We ran DFT (r2SCAN) on monoclinic F6 Li1 Nb1 [#12] and found that its formation energy per atom is -3.38 eV/atom.
We ran OFR2 on InGaS2 [Ima2] and found that its volume per atom is 23.3 Å³ per atom.
When Rb4SSe [R-3m] is calculated with PET-OMAD-S+D3(BJ) (machine-learned potential), the volume per atom is 37.5 Å³ per atom.
When InAlPAs [P3m1] is calculated with r2SCAN+D4, the calculated bandgap is 1.40 eV.
When GaAlBP3 [C2221] is calculated with DFT (r2SCAN), the formation energy per atom is -0.45 eV/atom.
When Ga1 N1 (+1.2% uniaxial strain along [1-100]) is calculated with SOGGA11, the calculated bandgap is 2.02 eV. Experimentally, unstrained Ga1 N1 (wurtzite, P63mc) has a band gap of 3.4 eV (optical).
We ran optPBE-vdW on tetragonal Li1 N3 [#140] and found that its volume per atom is 10.8 Å³ per atom.
We ran WC on rhombohedral Au1 F6 Lu1 [#148] (remark: doubtful: it relaxed to a cell whose proportions differ from the given one's by over 8%; without LO-TO splitting) and found that its ω_max(Γ) is 511 1/cm.
We ran EAM (force field) on tetragonal Au2 Cu1 Mo1 [#123] and found that its stiffness matrix element C44 is 53.53 GPa, its Poisson's ratio (Hill) is 0.392, its longitudinal sound velocity vl (polycrystalline) is 3.630 km/s, its transverse elastic wave velocity in the polycrystal is 1.531 km/s and its elastic Debye temperature θD is 204.6 K.
We ran hybrid DFT (HSE06) on hexagonal Sc2 Si1 [#189] (on the lattice of Ti2Si) and found that its average DOS within approximately ±0.2 eV of the Fermi level is 0.786 states/eV per atom.
When monoclinic Bi2 S3 Sn2 Te2 [#8] is calculated with DFT (r2SCAN), the formation energy per atom is -0.30 eV/atom.
When trigonal As1 Ga3 N2 [#156] is calculated with DFT (PBEsol) (remark: without LO-TO splitting), the ω_max(Γ) is 614 1/cm.
When trigonal C3 Si2 W1 [#156] is calculated with DFT (r2SCAN), the (ρλ)_c is 53.13 10⁻¹⁶ Ω m².
We ran PET-OMat-S (machine-learned potential) on tetragonal Re2 V1 [#139] and found that its volume per atom is 14.4 Å³ per atom.
We ran DFT (r2SCAN) on monoclinic N5 P1 Sr9 [#8] (remark: doubtful) and found that its directional harmonic mean hole mass ⟨1/mh*⟩⁻¹ is 1.245 m0.
We ran DFT (LDA) on YTiRuAg [P4mm] and found that its formation energy per atom is -0.34 eV/atom.
We ran DFT (PBEsol) on hexagonal C2 Ga1 Ge1 Nb4 [#187] and found that its electrical resistivity at 300 K is 21.4 μΩ-cm.
We ran DFT (PBEsol) on Cr3Co6InGa2 [Immm] and found that its mixing enthalpy with respect to Fm-3m CrCo2In and Fm-3m CrCo2Ga is 6.590 meV/atom, its Poisson's ratio (Hill) is 0.341, its longitudinal sound velocity vl (polycrystalline) is 5.945 km/s, its transverse elastic wave velocity in the polycrystal is 2.923 km/s and its elastic Debye temperature θD is 430.0 K.
When tetragonal Br4 Li1 Ni1 [#82] is calculated with r2SCAN0 (remark: not the ground state), the calculated bandgap is 3.06 eV.
When monoclinic ordered Ba0.25Sr0.5Ca0.25Se0.25S0.75 [#6] is calculated with PET-OMat-S (machine-learned potential), the volume per atom is 29.2 Å³ per atom.
We ran DFT (PBEsol) on AgInSn [Ima2] and found that its lowest zone-centre optic mode frequency (negative when imaginary) is 43.87 1/cm.
When BiAsO4 [I41/a] (-1.5% biaxial strain in the (110) plane) is calculated with DFT (r2SCAN), the lowest zone-centre optic mode frequency (negative when imaginary) is 78.01 1/cm, the mean high-frequency relative permittivity is 4.966 and the n_avg (long-wavelength limit, mean over directions) is 2.228. In the lab, unstrained BiAsO4 (tetrarooseveltite, scheelite type, I41/a) shows a refractive index of 2.2 (at 589 nm, mean index).
When orthorhombic Mg1 Ni1 O2 [#47] is calculated with DFT (PBEsol), the lattice parameter along the a axis is 2.938 Å, the b is 2.943 Å, the lattice parameter c is 4.150 Å, the density is 5.322 g/cm3 and the mean nearest-neighbor separation is 2.075 Å.
When cubic ZrO2 [Fm-3m] is calculated with hybrid DFT (HSE06), the highest Gamma-point phonon wavenumber of the calculated cell is 703.3 1/cm.